First-principles data

compound, space group, system, method, remark, result, observed
AgBiSCl₂ (100) surface, "Cmcm, orthorhombic", 8.0 Å thick layer, GGA-PBE, -, γ_surf 0.21 J/m2, -
Cd₄Hg₄Te₃SSe₄, "R3m, rhombohedral", -, Stillinger-Weber (force field), -, V/N 29.7 Å^3/atom, -
CsKPtCl3Br3, R3m, "(11-20) surface, 11.2 Å film", GGA-PBE, -, γ_surf 0.07 J/m2, -
AlPS2Se2, P-4, "neutral P vacancy, 24-atom cell, from the pure elements", SevenNet-l3i5 (machine-learned potential), doubtful: it includes the strain energy of another functional's geometry, formation energy E_f 2.61 eV, -
PtNiAl₂ (110) surface, "Pmmm, orthorhombic", 4.2 Å thick layer, r²SCAN, -, WF 5.00 eV, -
CrSi2, P6422, "P substituting for Si, 1 in 18", SevenNet-0+D3(BJ) (machine-learned potential), -, substitution energy E_sub -0.02 eV, -
Mg₃CdCu₈, "P4̄m2, tetragonal", "neutral Cu-site vacancy (site 1 of 2), 24-atom supercell, referenced to the pure elements", LAK, doubtful: it includes the strain energy of another functional's geometry, formation energy E_f 0.80 eV, -
K2NaTaNb2O9, Pm, -, GGA-PBE, -, "energy of mixing ΔE_mix (reference states: K₃TaNb₂O₉ and Na₃TaNb₂O₉, both in space group Amm2) 1.622 meV/atom", -
CoNiSi4, R-3m, "(11-20) surface, 5.7 Å film", GGA-PBEsol, -, mean NN distance 2.291 Å; film thickness measured between the outermost atomic centers 3.825 Å; shortest nearest-neighbor distance 2.274 Å, -
auricupride (Cu₃Au), -, -, GGA-PBE, -, density of electronic states g(E) within roughly 0.2 eV on either side of the Fermi level 0.314 states/eV per atom, -
LiCaMg3B3N6, R-3m, -, GGA-PBEsol, doubtful: the cell and its end members may not have kept one structure, "energy of mixing ΔE_mix (reference states: LiCa₄B₃N₆ and LiMg₄B₃N₆, both in space group Im3̄m) -26.86 meV/atom", -
Li₂AuGa, "F4̄3m, cubic", "Zn on the Ga site, on 1 of 8 sublattice sites", GGA-PBEsol, -, density of electronic states g(E) within roughly 0.4 eV on either side of the Fermi level 0.297 states/eV per atom, -
In2Ga2PSbAs2, C2, -, PET-MAD-S 1.6+D3(BJ) (machine-learned potential), -, formation energy per atom -0.34 eV atom⁻¹, -
SrGa₂In₂, "Imm2, orthorhombic", -, PET-OMat-S (machine-learned potential), -, formation energy per atom -0.33 eV atom⁻¹, -
ScInZr2N4, R3m, "Ga substituting for In, 1 in 4", GGA-PBEsol, -, substitution energy E_sub -0.41 eV, -
AlS (aluminum monosulfide), "P6₃mc, hexagonal", -, PBEsol+D3(BJ), -, calculated max. energy gap near E_F 1.343 eV; calculated occupied-unoccupied gap 1.343 eV, -
CuAl2-type chromium diantimonide (101) surface, -, 10.8 Å thick layer, LDA, doubtful: it includes the strain energy of another functional's geometry, γ_surf 0.93 J/m2, -
BaSrTi₂O₆ (BST50), "R3m, rhombohedral", "N on the O site (5-fold site), 16.7% N doping", GGA-PBEsol, doubtful, maximum spin magnetic moment on a single atom 0.507 Bohr magnetons, -
MgH2MoO5, P-1, -, PBE0@PBE, -, calculated band gap 6.58 eV, -
CdAl₂Se₄ (cadmium aluminum selenide), "Fd3̄m, cubic", "neutral Cd self-interstitial, 28-atom supercell, referenced to the pure elements", PBE+D4, doubtful: it includes the strain energy of another functional's geometry, formation energy E_f 2.03 eV, -
r-BN, R3m, "sheet, 3 layers", non-SCC DFTB+LJ (tight binding), -, directionally averaged hole effective mass (harmonic mean) 0.653 m_0, -
Ga₃AlAs₄, "P4̄m2, tetragonal", "neutral Ga-site vacancy (site 2 of 2), biaxially strained by +1% in the (001) plane, supercell of 32 atoms, pure-element chemical potentials", MS2, doubtful: it includes the strain energy of another functional's geometry, formation energy E_f 3.62 eV, -
GaSb (gallium antimonide), -, -, SCAN, doubtful: it includes the strain energy of another functional's geometry, formation energy per atom -0.15 eV atom⁻¹, formation enthalpy -41.9 kJ/mol
TiVGe4, F222, "(110) surface, 6.4 Å film", GGA-PBEsol, -, WF 4.42 eV, -
NaSn₅, "P4̄2₁m, tetragonal", "Sb on the Sn site (9-fold site), on 1 of 20 sublattice sites", r²SCAN, -, "lattice constant a 6.376 Å; c-axis length 8.866 Å; doped-site bond distance d_avg, averaged over the 9 nearest neighbours 3.388 Å; relative change in mean atomic volume -0.043 %", -
HfSn₂SiO₈, "Cmm2, orthorhombic", "neutral O-site vacancy (site 1 of 4), calculated in a cell of 24 atoms", GGA-PBEsol, -, average outward breathing displacement of the defect's nearest neighbours -0.091 Å; largest displacement magnitude among host-lattice atoms 0.248 Å, -
K₂PtC₂, "P3̄m1, trigonal", "P on the C site, on 1 of 12 sublattice sites", GGA-PBEsol, -, substitution energy E_sub 0.70 eV, -
Ta₂O₅ (tantalum pentoxide), "Cmmm, orthorhombic", "P on the O site (site 3 of 3), 20% P doping", LAK, -, calculated occupied-unoccupied gap 0.182 eV, -
FeNiSe₂, "P3̄m1, trigonal", -, GGA-PBEsol, -, lattice constant a 3.589 Å; c-axis length 5.111 Å; crystallographic density D_x 7.936 g/cm³; mean NN distance 2.416 Å; shortest nearest-neighbor distance 2.397 Å, -
SnPb₃Se₂S₂, "Pmm2, orthorhombic", -, r²SCAN, doubtful: it includes the strain energy of another functional's geometry, formation energy per atom -0.60 eV atom⁻¹, -
Sn₂GeSSe₅, "Cm, monoclinic", "2D sheet, layer count 2", r2SCAN+D3(BJ), -, mean NN distance 2.587 Å; thickness between the outermost atoms 9.400 Å; mean layer spacing 6.188 Å, -
YCl (yttrium monochloride), -, 2D sheet, rSCAN, -, WF 4.68 eV, -